Simulation summary

Cd4STe3 (P3m1); GAM; average volume per atom: 36 Å³/atom
ZrTe3 (Cmcm), at 4.5 GPa; rev-vdW-DF2; average volume per atom: 27 Å³/atom [measured: ZrTe3 (P21/m) at ambient pressure: volume 28.95 Å³/atom (293 K, diffraction)]
AlB3N3P (Imm2); r2SCAN+D3(BJ); average volume per atom: 15 Å³/atom
Zn2GaGe (Pmma); DFT-PBEsol; average volume per atom: 16 Å³/atom